{"formula": "ordered Ge0.5Si0.5O2", "sg": "P3, trigonal", "case": "P3 order with 62% unlike pairs", "xc": "PBE", "mass density [g/cm³]": 2.661, "mean nearest-neighbour (NN) spacing [Å]": 1.659, "unit-cell parameter a [Å]": 5.150, "length of lattice vector c [Å]": 17.90}
{"formula": "Si3As4", "sg": "I-43d, cubic", "xc": "HSE06+D3(BJ)", "computed Eg [eV]": 0.00}
{"formula": "NbWCN", "sg": "Pmm2, orthorhombic", "xc": "PBE", "volume [Å^3/atom]": 10.8}
{"formula": "SrGeCO", "sg": "P3m1, trigonal", "xc": "PBEsol", "average electron effective mass [m_e]": 0.15}
{"formula": "LaTaO4 (lanthanum tantalum oxide)", "sg": "P-4m2, tetragonal", "xc": "LDA", "volume [Å^3/atom]": 12.0, "expt.": "LaTaO4 (Cmc21): volume 13.63 Å³/atom (diffraction)"}
{"formula": "tetragonal FeTe", "xc": "LDA", "remark": "doubtful", "formation energy [eV atom⁻¹]": -0.07}
{"formula": "Sr2NaCBr", "sg": "P4mm, tetragonal", "xc": "SCAN", "remark": "doubtful: it includes the strain energy of another functional's geometry", "formation energy [eV atom⁻¹]": -0.32}
{"formula": "antiperovskite SnCa3O", "sg": "Pm-3m, cubic", "case": "+1.5% biaxial strain in the (001) plane, other dimensions held", "xc": "PBE", "wavenumber of the lowest-lying optical phonon at the Brillouin zone centre (negative if imaginary) [cm⁻¹]": 102.2}
{"formula": "C15 W2Hf", "xc": "SevenNet-l3i5 (machine-learned potential)", "volume [Å^3/atom]": 18.5, "expt.": "volume 18.28 Å³/atom (diffraction)"}
{"formula": "InGa3Al2P6 (indium gallium aluminum phosphide)", "sg": "P-4m2, tetragonal", "xc": "PBEsol", "bulk modulus [GPa]": 82}
{"formula": "Pb2SnNb3O9 (lead tin niobium oxide)", "sg": "P-3m1, trigonal", "case": "+1.6% biaxial strain in the (0001) plane, other dimensions held", "xc": "r2SCAN", "D(E) averaged from about 0.4 eV below to about 0.4 eV above EF [states/eV per atom]": 0.369, "strain-induced change in total energy [meV per atom]": 8.207, "half-trace of the in-plane stress tensor (compression negative) [GPa]": 5.993}
{"formula": "ScB3N4", "sg": "Pmm2, orthorhombic", "xc": "vdW-DF", "remark": "doubtful: it includes the strain energy of another functional's geometry", "formation energy [eV atom⁻¹]": -0.70}
{"formula": "PbSnO3 (lead tin oxide)", "sg": "P4mm, tetragonal", "xc": "r2SCAN", "remark": "doubtful", "volume [Å^3/atom]": 13.8, "expt.": "PbSnO3 (Fd-3m): volume 15.39 Å³/atom (diffraction)"}
{"formula": "SnSSe", "sg": "Cm, monoclinic", "case": "-2% biaxial strain in the (001) plane", "xc": "r2SCAN+D3(BJ)", "average electron effective mass [m_e]": 0.36}
{"formula": "PbSi4Ge5", "sg": "I-4m2, tetragonal", "xc": "GFN1-xTB (tight binding)", "volume [Å^3/atom]": 24.7}
{"formula": "B3BiAsSb", "sg": "P3m1", "xc": "PBE", "average electron effective mass [m_e]": 0.17}
{"formula": "ordered InSe0.5S0.5", "sg": "Pmn21, orthorhombic", "case": "+1.6% biaxial strain in the (001) plane, other dimensions held", "xc": "r2SCAN", "mean nearest-neighbour (NN) spacing [Å]": 2.571, "shortest Se–X distance (X in the first shell) [Å]": 2.645, "d_max from Se to its first coordination shell [Å]": 2.677}
{"formula": "PbSiC2", "sg": "P3m1, trigonal", "xc": "PBEsol", "G_Hill [GPa]": 92.76, "polycrystalline Young's modulus (Hill) [GPa]": 229.2, "elastic tensor component C11 [GPa]": 276.9, "elastic tensor component C12 [GPa]": 81.55, "elastic tensor component C13 [GPa]": 56.31}
{"formula": "gamma-MoC", "sg": "P-6m2", "xc": "PBE", "formation energy [eV atom⁻¹]": -0.19, "expt.": "formation enthalpy -8.4 kJ/mol, or -0.0435 eV/atom (simple hexagonal, 298 K)"}
{"formula": "Li2RhGa", "sg": "F-43m", "xc": "PBE", "remark": "without LO-TO splitting", "highest Γ-point phonon frequency [cm⁻¹]": 425}
{"formula": "Ba2AlNbO6 (barium aluminum niobium oxide)", "sg": "P4/mmm, tetragonal", "xc": "PET-OMat-S (machine-learned potential)", "bulk modulus [GPa]": 151}
{"formula": "4H-Ag", "sg": "P63/mmc, hexagonal", "xc": "PBEsol", "unit-cell parameter a [Å]": 2.867, "length of lattice vector c [Å]": 9.354, "mass density [g/cm³]": 10.76, "mean nearest-neighbour (NN) spacing [Å]": 2.865, "expt.": "a = 2.886, c = 10 Å (diffraction); Ag (Fm-3m): density 10.5 g/cm³ (bulk)"}
{"formula": "LaRhAs (lanthanum rhodium arsenide)", "sg": "I41md, tetragonal", "case": "-1.5% uniaxial strain along [110]", "xc": "r2SCAN", "unit-cell parameter a [Å]": 4.176, "length of lattice vector c [Å]": 15.08, "mass density [g/cm³]": 8.003, "mean nearest-neighbour (NN) spacing [Å]": 2.695, "shortest La–X distance (X in the first shell) [Å]": 3.169, "d_max from La to its first coordination shell [Å]": 3.297, "expt.": "unstrained LaRhAs (I41md): a = 4.187, c = 14.95 Å (diffraction)"}
{"formula": "Pb3ZrTi2O9 (lead zirconium titanium oxide)", "sg": "Cmm2, orthorhombic", "case": "+3.6% uniaxial strain along [010]", "xc": "PBE", "d_max from O to its first coordination shell [Å]": 2.123, "mean transverse normal strain [%]": -2.429}
{"formula": "PbNb2O6 (lead niobium oxide)", "sg": "R3, rhombohedral", "case": "+0.5% biaxial strain in the (0001) plane", "xc": "HSE06@PBE", "computed smallest direct gap [eV]": 4.577}
{"formula": "Sc2InN3 (scandium indium nitride)", "sg": "I4/mmm, tetragonal", "case": "-1.5% biaxial strain in the (001) plane", "xc": "PBE", "strain-induced change in total energy [meV per atom]": 6.604, "half-trace of the in-plane stress tensor (compression negative) [GPa]": -5.877}
{"formula": "ordered Si0.125Ge0.875", "sg": "Pmm2, orthorhombic", "xc": "PBE", "unit-cell parameter a [Å]": 4.060, "lattice constant b [Å]": 8.122, "length of lattice vector c [Å]": 5.705, "mass density [g/cm³]": 4.736, "mean nearest-neighbour (NN) spacing [Å]": 2.466, "shortest Ge–X distance (X in the first shell) [Å]": 2.440}
{"formula": "ordered In0.5Ga0.5Se", "case": "two-dimensional (2D) nanosheet, on the lattice of InGaS2", "xc": "PBE0@PBE", "remark": "doubtful", "ionization potential (IP) [eV]": 6.44}
{"formula": "LaCoNi8In2 intermetallic", "sg": "P4/mbm, tetragonal", "xc": "PBE", "maximum site-projected spin moment [μ_B]": 1.240}
{"formula": "TaS2", "case": "sheet, -2% biaxial strain in its plane", "xc": "PBE", "wavenumber of the lowest-lying optical phonon at the Brillouin zone centre (negative if imaginary) [cm⁻¹]": 227.0}
{"formula": "MoO3 (molybdenum oxide)", "case": "two-dimensional (2D) nanosheet, -1.5% biaxial strain in its plane", "xc": "PBE+SOC", "ionization potential (IP) [eV]": 8.06}
{"formula": "ordered CoGe0.5Si0.5", "sg": "P21, monoclinic", "case": "+2.4% uniaxial strain along [001], other dimensions held", "xc": "r2SCAN", "remark": "without LO-TO splitting", "highest Γ-point phonon frequency [cm⁻¹]": 411}